First-principles data

Formula & Space group & Case & Method & Remark & Result & measured \\
\hline
As$_{2}$BGa$_{2}$Sb(11$\bar{2}$0) & P3m1 & 9.7 Å film & r²SCAN & - & mean distance to the nearest neighbour 2.273 Å; distance between the film's outermost nuclei 8.495 Å; shortest distance between two atoms 2.006 Å & - \\
ordered Hf$_{0.75}$Ti$_{0.25}$O$_{2}$ & C222 & neutral vacant oxygen site (site 2 of 3), 36-atom cell, from the pure elements & WC & doubtful: it includes the strain energy of another functional's geometry & formation energy 7.04 eV & - \\
WMoS2Se2 & P-6m2 & neutral Se-on-S antisite, 24-atom cell & optB88-vdW & - & theoretical widest gap near the Fermi level 0.790 eV; theoretical gap between filled and empty levels 0.790 eV & WMoS2Se2 (alloy, P63/mmc): optical gap = 1.74 eV (nanostructure, UV-Vis absorbance) \\
Mn$_{3}$Nb$_{2}$P$_{6}$Ti & P$\bar{3}$1m & - & GGA-PBE & - & volume 14.4 Å³/atom & - \\
NiSeTe & P3m1 & neutral selenium on the tellurium site, 27-atom cell, from the pure elements & optB88-vdW & doubtful: it includes the strain energy of another functional's geometry & formation energy -0.37 eV & - \\
MoO$_{4}$Ta(001) & P2$_{1}$/c & 5.0 Å film & r²SCAN & - & theoretical band gap 0.00 eV & - \\
PS$_{3}$Zn & C2/m & ultrathin sheet, 3 layers & HSE06@PBE & - & electron affinity 3.48 eV & - \\
AlAs$_{5}$In$_{4}$NSc & P3m1 & - & r²SCAN & - & volume 25.2 Å³/atom & - \\
rutile hafnium dioxide & - & fluorine at the oxygen position, 12.5% F & r²SCAN & - & net spin moment of the cell 0.970 μB; largest spin moment on one atom 0.350 μB & - \\
Mo₃ReS₈ & No. 25 & Cl-on-S substitution (ClS) (site 1 of 4), with 12.5% chlorine & PBE+D3(BJ) & - & density of states within about 0.4 eV of the Fermi level 0.440 states/eV per atom & - \\
β-germanium(IV) nitride(0001) & - & 4.6 Å film & HSE06@PBE & - & ionization energy 6.91 eV & - \\
titanium(II) selenide & P6$_{3}$/mmc & neutral boron in an interstitial position, 36-atom cell, Ti-rich & PET-MAD-S 1.6 (machine-learned potential) & - & formation energy 2.37 eV & - \\